Simulation summary

## SmNb3O9 (Pna21)
HSE results
remark: 4f levels left out
computed smallest direct gap: 3.62 eV

## Ta2WC3 (P-6m2), (20-23) surface
r²SCAN results
surface formation energy: 2.92 J/m^2

## FeGa (Pnma), (101) surface
r²SCAN results
surface formation energy: 1.19 J/m^2

## CsZr3Se6 (P-31m)
r²SCAN results
net magnetic moment μ: 0.00 μ_B/atom

## NiCr3Ru4(BO3)8 (R-3)
r2SCAN+U results
remark: the magnetic order is undecided
net magnetic moment μ: 0.15 μ_B/atom

## Nb2N3 (Pnma)
r²SCAN results
net magnetic moment μ: 0.00 μ_B/atom

## NiCu6Zn8 (Pm-3m), (110) surface, slab: large
r²SCAN results
Ead of H using r²SCAN: -0.34 eV
Ead of S using r²SCAN: -1.67 eV
r²SCAN adsorption energy difference ΔE_H* − ΔE_S*: 1.33 eV

## Mg3Ni2Ge (Fd-3m)
r²SCAN results
mass density: 4.76 g/cm^3
decomposition energy (negative if stable): -3 meV per atom
cohesive energy Ec: 3.35 eV atom⁻¹
density of states at the Fermi level: 0.49 per eV per atom

## Nb9As2S10 (P-62m)
B3LYP results
net magnetic moment μ: 0.04 μ_B/atom

## Zn24Se6S17 (Pm)
r2SCANh results
computed band-gap energy: 2.77 eV

## ThTaN3 (Cmcm)
r²SCAN results
mass density: 11.62 g/cm^3
decomposition energy (negative if stable): 152 meV per atom
cohesive energy Ec: 7.21 eV atom⁻¹
density of states at the Fermi level: 0.04 per eV per atom

## AgVTeO5 (P21/c)
HSE results
computed smallest direct gap: 3.86 eV

## LuIn3O6 (I212121)
the study of doping limits (r2SCAN, against HSE06's band edges) results
Fermi-level limit for hole doping, measured upward from the top of the valence band: 1.00 eV
n-type pinning energy below the CBM: -1.42 eV

## ordered In0.25Ga0.75Se0.25S0.75 (P63/mmc)
HSE results
computed band-gap energy: 2.56 eV

## Li3GaF6 (Ia-3)
r2SCAN+rVV10 results
mass density: 3.44 g/cm^3
decomposition energy (negative if stable): 14 meV per atom
cohesive energy Ec: 4.43 eV atom⁻¹

## Mg3WN4 (Pm)
r2SCAN+rVV10 results
net magnetic moment μ: 0.00 μ_B/atom

## K2HfTe3 (C2/m)
the study of doping limits (r2SCAN+rVV10, against HSE06's band edges) results
Fermi-level limit for hole doping, measured upward from the top of the valence band: 0.14 eV
n-type pinning energy below the CBM: 0.10 eV

## Al3SbTe3 (Pmm2)
r2SCAN+D4 results
mass density: 4.43 g/cm^3
decomposition energy (negative if stable): 11 meV per atom

## ordered Sb2Se2.625S0.375 (P-1), (1-12) surface
r2SCAN+rVV10 results
surface formation energy: 0.28 J/m^2

## CaIr2 (P63/mmc)
r²SCAN results
net magnetic moment μ: 0.00 μ_B/atom

## FePt2Hg (P4/mmm)
r²SCAN results
ΔHf: -0.20 eV atom⁻¹

## LuTa4Re3Os2 (P4/mmm)
r²SCAN results
mass density: 18.43 g/cm^3
decomposition energy (negative if stable): -1 meV per atom
cohesive energy Ec: 8.00 eV atom⁻¹
density of states at the Fermi level: 0.16 per eV per atom

## TiSi2N4 (P-3m1)
HSE results
computed band-gap energy: 1.60 eV

## ZrTiNi6 (P63/mmc)
r²SCAN results
net magnetic moment μ: 0.00 μ_B/atom

## rock-salt LaN (Fm-3m)
r²SCAN results
atomic volume: 18.7 Å^3/atom
observed: volume = 18.62 Å³/atom (diffraction)

## K3Sr5Ge4Ta4O24 (P4/mmm)
r²SCAN results
net magnetic moment μ: 0.00 μ_B/atom

## Li2As7Te12 (Cm)
r²SCAN results
K0: 20 GPa

## post-spinel NaCrTiO4
PET-OMat corrected by r2SCAN, by classical dynamics results
remark: an upper limit
log₁₀ D*(Na) (value or upper bound, 600 K, 2% Na vacancies, MD with a DFT-corrected MLIP): -7.83 cm²/s
log Na-ion conductivity (or upper bound) at 600 K with 2% Na vacancies: -3.21 log₁₀ of S/cm

## orthorhombic Al2Mo3O12, H_i
the study of a defect (r2SCAN, against HSE06's band edges) results
formation energy of the defect with the Fermi level at mid-gap, under growth conditions that favour it: 0.45 eV

## LaCo3Pt2 (P6/mmm), (20-21) surface
r²SCAN results
work function Φ: 3.67 eV

## Rb3TlCu2Nb2O2Te6 (P21), Sb_Te
r2SCAN, against HSE06's band edges results
defect acceptor level above the valence band edge: 1.15 eV
ionization energy of the deepest defect level, measured from the nearer band edge: 0.94 eV

## ordered Li3Rh2Pt4Ge1.5Si1.5 (P-3m1), (0001) surface
r²SCAN results
remark: on the Li side of (0001), with the saddle 0.84 eV below the gas
DFT-r2SCAN reaction barrier for CO2 dissociation starting from the free molecule and clean surface: 0.00 eV